compound, symmetry, case, method, calculated VBM–CBM gap [eV], experimental value
Fe2P-type Pt2Ge, -, -, r2SCAN+rVV10, 0.00, -
Ta2Se, P4/nmm, +0.8% uniaxial strain along [100], HSE06+D3(BJ), 0.00, "unstrained Ta2Se (P4/nmm): band gap 0 eV (a metal, no gap)"